DFT results

Compound	System	Functional	Theoretical band gap [eV]	expt.
CuGaSSe	nanosheet	HSEsol	0.00	-
zinc-blende InSb	uniaxial strain ε = +0.8% along [111]	GGA-PBEsol	0.00	unstrained InSb (zinc blende, F-43m): band gap = 0.17 eV (300 K, FTIR transmittance)